formula; symmetry; case; functional; remark; computed electronic band gap [eV]; experimental value
InGaPAs; Cm; (010) surface, 4.1 Å film; PW91; -; 1.75; -
B20 NiSi (001) surface; P213; 6.7-Å-thick slab; r²SCAN; -; 0.00; bulk NiSi (Pnma): band gap 0 eV (metallic, no gap)
Ga3AlP2As2; Cm; (010) surface, 7.9 Å film; HSE06@PBE; -; 1.78; -
W (111) surface; Im-3m; 6.4-Å-thick slab; optB86b-vdW; -; 0.00; bulk W (Im-3m): band gap 0 eV (a metal, no gap)
Zr2NbN3; P-3m1; (10-10) surface, 5.5 Å film; PBEsol; -; 0.00; -
ordered Mg0.5Zn0.5O (11-20) surface; R3m; 6.5-Å-thick slab; HSE06@PBE; -; 3.79; Mg0.5Zn0.5O (alloy, P63mc): band gap 4.5 eV (film)
PtS2; P-3m1; sheet, 3 layers; HSE06; -; 1.08; PtS2 (1T layered, P-3m1): band gap 1.03 eV (few layers, film, 3.8 nm, 77 K, STS)
InCl; Cmcm; (001) surface, 11.2 Å film; r²SCAN; -; 2.00; -
AuFeTe2; P-3m1; (10-10) surface, 3.6 Å film; PBEsol; doubtful; 0.00; -
OsRu3GeSn3; P1; -; PBE; -; 0.00; -
SrTiNi2Sb2 (11-20) surface; R3m; 8.6-Å-thick slab; LDA; doubtful: the gap is so narrow that the bands may be crossed or inverted; 0.14; -
TaNbO5; P21/m; -; PBEsol; -; 2.10; -